Task: estimate the r²SCAN result for CaAl2C2 [I4/mmm].
Answer: volume 13.6 Å³ per atom

Task: estimate the GGA-PBEsol result for Sc2Cu3Al5 [#36].
Answer: volume 15.6 Å³ per atom

Task: estimate the r²SCAN result for Y2Zn15Al2 [#166].
Answer: formation energy -0.28 eV per atom

Q: What does Boltzmann equation in r²SCAN give for Li6C3Cl2 [Pbca]?
A: The share of the lattice thermal conductivity that is tunnelling between modes at 300 K by the Boltzmann equation in r2SCAN is 35.73 %, the ratio of the best direction's lattice thermal conductivity to the worst's at 300 K by the Boltzmann equation in r2SCAN is 1.02, the lattice thermal conductivity in its worst direction at 300 K by the Boltzmann equation in r2SCAN is 1.83 W/(m K), the mean width of the phonons, as a share of their frequency, at 300 K by the Boltzmann equation in r2SCAN is 5.70 % and the mean lattice thermal conductivity in r2SCAN at 300 K is 1.84 W/(m K).

Q: What does r²SCAN+rVV10 give for Ba3SnS [#62]?
A: The shear modulus is 14 GPa and the Young's modulus is 36 GPa.

Q: What does a calculation of effective masses (r²SCAN on HSE06's structure, without spin-orbit coupling) give for CuAu3Ga2Al2Te8 [#81]?
A: The electron mass in the lightest direction is 0.07 mₑ, the electron mass in the heaviest direction is 0.07 mₑ, the density-of-states mass of the electrons is 0.06 mₑ, the electrons' distance to the next band at their edge is 0.86 eV, the electrons' least distance to the next band, among the states near their edge is 0.78 eV and the distance from the electrons' edge to the other spin's is 0.00 eV.

Task: estimate the r²SCAN result for the (110) face of full-Heusler MnCo2As.
Answer: surface energy 1.59 J/m²

Q: What does GGA-PBEsol give for BaHg5 [#191]?
A: The density is 11.86 g/cm³, the energy above competing phases is 15 meV/atom and the states at Fermi level is 0.41 per eV per atom.

Task: estimate the Boltzmann equation in r²SCAN result for YB3O6 [Pbcn] (temperature: 300).
Answer: mean lattice thermal conductivity in r2SCAN at 300 K 5.9 W/(m K), lattice thermal conductivity in its worst direction at 300 K by the Boltzmann equation in r2SCAN 3.77 W/(m K), ratio of the best direction's lattice thermal conductivity to the worst's at 300 K by the Boltzmann equation in r2SCAN 2.45, mean width of the phonons, as a share of their frequency, at 300 K by the Boltzmann equation in r2SCAN 1.60 % and share of the lattice thermal conductivity that is tunnelling between modes at 300 K by the Boltzmann equation in r2SCAN 9.00 %

Q: What does Boltzmann equation in r²SCAN give for Pb4Sn2NbAsO13 [C2] (temperature: 300)?
A: The mean width of the phonons, as a share of their frequency, at 300 K by the Boltzmann equation in r2SCAN is 8.52 %.

Q: What does r²SCAN give for zircon-type TaBO4?
A: The Debye mean of the sound speeds is 5.08 km/s, the highest sound speed in any direction is 9.15 km/s, the lowest sound speed in any direction is 3.41 km/s, the acoustic impedance of a polycrystal is 65.0 MRayl and the least lattice thermal conductivity at 300 K by Cahill's model is 1.61 W/(m K).

Q: What does r²SCAN give for NdAg2Ge2 [#139]?
A: The bulk modulus is 91 GPa.

Q: What does r²SCAN+rVV10 give for NaAgI2 [#123]?
A: The shear modulus is 12 GPa and the Young's modulus is 33 GPa.

Task: estimate the r²SCAN+D4 result for the (001) face of TiSe7 [#11].
Answer: surface energy 0.17 J/m²

Task: estimate the r²SCAN result for Vernier-phase Y7O6F9.
Answer: magnetic moment 0.00 μB per atom

Task: estimate the r²SCAN result for GdNb3O6 [#182].
Answer: volume 13.0 Å³ per atom

When LaTe (Fm-3m) is measured, the density is 6.68 g/cm³ (cubic, theoretical density).
Task: estimate the r²SCAN result for rock-salt LaTe [#225].
Answer: density 6.46 g/cm³, energy above competing phases -105 meV/atom, cohesive energy 4.94 eV/atom and states at Fermi level 0.71 per eV per atom

Task: estimate the Boltzmann equation in r²SCAN result for CoGaV3Se8 [R3m].
Answer: share of the lattice thermal conductivity that is tunnelling between modes at 300 K by the Boltzmann equation in r2SCAN 1.91 % and mean width of the phonons, as a share of their frequency, at 300 K by the Boltzmann equation in r2SCAN 1.15 %

Task: estimate the r²SCAN result for the (011) surface of BaAl2Si2O8 [P21/c].
Answer: surface energy 1.17 J/m²

Q: What does r²SCAN give for LiSr6Al6SbO18 [#148]?
A: The magnetic moment is 0.00 μB per atom.

Q: What does r²SCAN give for TaReB [#46]?
A: The density is 16.77 g/cm³, the energy above competing phases is 154 meV/atom, the cohesive energy is 7.72 eV/atom and the states at Fermi level is 0.54 per eV per atom.

Task: estimate the r²SCAN result for LiTi4N4 [I4/m].
Answer: highest vibration at Γ, without the longitudinal shift 656 cm⁻¹

In experiments on MgMnGe (P4/nmm), the volume is 17.14 Å³/atom (diffraction).
Task: estimate the r²SCAN result for MgMnGe [#129].
Answer: volume 17.5 Å³ per atom

Q: What does Meep, on r²SCAN+rVV10 with the gap of HSE06 give for BiInN2 [Pnma]?
A: The wire-grid extinction ratio at 193 nm is 26.4 dB and the wire-grid transmittance at 193 nm is 28 %.

Task: estimate the G0W0 from r²SCAN result for Lu3ZrN4 [Pm-3m] (remark: a lower bound).
Answer: lifetime of holes at 2 eV by G0W0 32.9 fs and inelastic mean free path of holes at 2 eV by G0W0 14.7 nm

Q: What does derived from AMSET without the carriers' screening of phonons (r²SCAN's bands fitted to HSE06's, with spin-orbit coupling), and from the phonons' Boltzmann equation (r²SCAN+rVV10) give for Cd2Se3S [#7]?
A: The peak figure of merit with holes at 600 K for the lattice scaled from 300 K is 0.83.

Q: What does HSE06 with spin-orbit coupling where it matters, at 300 K give for BeGaAsTe [#160]?
A: The density-of-states mass of the electrons in HSE06 is 0.12 mₑ.

Q: What does r²SCAN give for V2MoH [#119]?
A: The density is 7.38 g/cm³, the energy above competing phases is 46 meV/atom and the states at Fermi level is 0.43 per eV per atom.

Q: What does the Bethe-Salpeter equation for an X-ray absorption spectrum (on r²SCAN's bands) give for (SF3)(BF4) [#195]?
A: The cross-section at the first peak of the S K edge by the Bethe-Salpeter equation is 1.47 Mb.

Q: What does GGA-PBEsol give for Ti9Ge5Si2 [#121]?
A: The density is 5.80 g/cm³, the energy above competing phases is 65 meV/atom and the states at Fermi level is 0.43 per eV per atom.

Q: What does r²SCAN give for Bi2Ta3S6 [#193]?
A: The density is 7.67 g/cm³, the energy above competing phases is -38 meV/atom, the cohesive energy is 5.22 eV/atom and the states at Fermi level is 0.30 per eV per atom.

Experiment gives TlSbS2 (P-1) a band gap of 1.42 eV (thermal gap, conductivity vs temperature).
Q: What does DD-r²SCANH with spin-orbit coupling give for weissbergite (TlSbS2)?
A: The calculated band gap is 2.19 eV.